DFT results

- SnGeSb4Se8 (C2/m), sheet, 1 layer: LDA IP 5.58 eV
- SnPtS4 (C2/m, no. 12), two-dimensional structure, 1 layer: HSE06 IP 6.76 eV
- (11-20) InGaAlSb3 surface (P3m1, no. 156), 8.9 Å film: LDA IP 4.75 eV
- (100) GaAl4Sb5 surface (Imm2, no. 44), 8.7 Å film: r²SCAN IP 5.02 eV
- indium monochloride (InCl) (Cmcm, no. 63), (100) surface plane, 4.3 Å film: PBEsol IP 5.50 eV
- 4H-Ge (P63/mmc), (0001) surface, 20.0 Å film, hydrogen-capped: PBEsol IP 4.16 eV
- GeBiSbTe4 (R3m), sheet, 2 layers: r2SCAN+rVV10 (remark: doubtful) IP 4.34 eV
- Ge5SSe2Te2 (R3m), (11-20) surface, 4.0 Å film: WC IP 4.87 eV
- hafnium titanate (HfTiO4) (P-421m, no. 113), (100) surface plane, 4.8 Å film: PBE IP 7.78 eV
- (001) K2NiF4-type barium orthoplumbate surface, 19.9 Å film: WC IP 4.02 eV
- (11-20) In2NAs surface (P3m1, no. 156), 3.9 Å film: PBEsol IP 5.14 eV
- (001) B1 silver monochloride surface, 14.0 Å film: PBEsol IP 5.56 eV; vs experiment: AgCl (Fm-3m): ionisation energy = 6 eV (photoemission threshold)
- tin(IV) oxide (SnO2) (P3221, no. 154), (0001) surface plane, 12.8 Å film: r²SCAN IP 7.74 eV; vs experiment: SnO2 (rutile, P42/mnm): ionisation energy = 8.5 eV
- WMoS2Te2 (Cm, no. 8), two-dimensional structure, 2 layers: r2SCAN+D3(BJ) IP 5.09 eV
- CsRbI2 (R-3m), (11-20) surface, 8.1 Å film: revPBE IP 4.51 eV
- indium(II) sulfide (InS) (P63/mmc, no. 194), two-dimensional structure, 3 layers: PBE+D3(BJ) IP 6.00 eV
- (11-20) Cd2HgSeTe2 surface (P3m1, no. 156), 9.0 Å film: r²SCAN IP 5.54 eV
- (11-20) ScInAlN3 surface (P3m1, no. 156), 9.4 Å film: rev-vdW-DF2 IP 4.45 eV
- Sb2Cl3I3 (P31m, no. 157), two-dimensional structure, 2 layers: PBE+D3(BJ) (remark: doubtful) IP 6.93 eV
- ε-gallium monoselenide, two-dimensional structure, 2 layers: rev-vdW-DF2 IP 5.60 eV; vs experiment: GaSe (P-6m2): ionisation energy = 5.4 eV (ultraviolet photoemission in ultrahigh vacuum)
- muriate of potash (KCl), (001) surface plane, 9.3 Å film: PBE0@PBE IP 7.65 eV; vs experiment: KCl (Fm-3m): ionisation energy = 8.6 eV (slow-electron absorption)
- (110) K3GaP2 surface (C2/c, no. 15), 21.8 Å film: PBE IP 3.49 eV
- WSSe (P3m1), sheet, 2 layers: r2SCAN+D3(BJ) IP 4.72 eV
- PtS2 (P-3m1), sheet, 1 layer: HSE06 IP 7.04 eV